Task: estimate the HSE06 result for rhombohedral FrOsF6 (R-3m) ((10-10) biaxial strain, ε = +1%).
Answer: volume 21.1 Å³ per atom

Q: What does PBEsol give for orthorhombic TiTaNbMo3 (Cmm2)?
A: The longitudinal speed of sound in a polycrystal is 5.447 km/s, the transverse speed of sound in a polycrystal is 2.589 km/s and the elastic Debye temperature is 343.9 K.

Q: What does evGW0@PBEsol give for orthorhombic RbAuS (Cmcm) (same cell size and shape as KAuS)?
A: The calculated smallest direct gap is 3.488 eV.

Q: What does r²SCAN+D3(BJ) give for CaCu2 (Imma)?
A: The density of states within about 0.2 eV of the Fermi level is 0.368 states/eV per atom.

Q: What does HSE06 give for tetragonal LuInV2O8 (I-4) (remark: without LO-TO splitting)?
A: The top optical phonon is 867 cm⁻¹.

Q: What does PBEsol give for VSe (P63/mmc) (+2% uniaxial strain along [0001], other dimensions held) (remark: not the ground state; without LO-TO splitting)?
A: The top optical phonon is 244 cm⁻¹.

Q: What does rVV10 give for rhombohedral Se (R-3) (at 4 GPa)?
A: The volume is 24.0 Å³ per atom.
In the lab, Se (R-3) at ambient pressure shows a volume of 27.51 Å³/atom (diffraction).

Task: estimate the r2SCAN result for MgCuGa (P-62m).
Answer: volume 15.9 Å³ per atom

Task: estimate the HISS result for tetragonal Co2HfSi2 (I4/mmm).
Answer: calculated band gap 0.00 eV

Task: estimate the PBEsol result for InAsO3 (R3m) (remark: without LO-TO splitting).
Answer: top optical phonon 733 cm⁻¹

Q: What does evGW0@r²SCAN give for SrAgI2Br (C2)?
A: The calculated smallest direct gap is 4.832 eV.

Q: What does PBEsol give for orthorhombic Ba3CaS4 (Cmmm)?
A: The volume is 29.4 Å³ per atom.

Q: What does MACE-MPA-0 (machine-learned potential) give for BaSrIr2Ge6 (Amm2)?
A: The energy of formation is -0.51 eV per atom.

Q: What does PBEsol give for L10 VPt ((001) biaxial strain, ε = -1%)?
A: The density of states within about 0.2 eV of the Fermi level is 0.666 states/eV per atom, the mean Fermi velocity is 4.809 10⁵ m/s, the energy relative to the unstrained cell is 4.782 meV/atom and the mean in-plane stress, positive in tension is -5.725 GPa.

Q: What does HSE06 give for CsCl-type rhodium aluminide (ε_biax = -3% in the (110) plane, all other strains zero)?
A: The calculated band gap is 0.00 eV.

Q: What does PBEsol give for hexagonal tungsten monocarbide (P-6m2) (+0.8% axial strain in the [0001] direction)?
A: The density of states within about 0.2 eV of the Fermi level is 0.142 states/eV per atom, the energy relative to the unstrained cell is 1.826 meV/atom and the uniaxial stress, positive in tension is 7.185 GPa.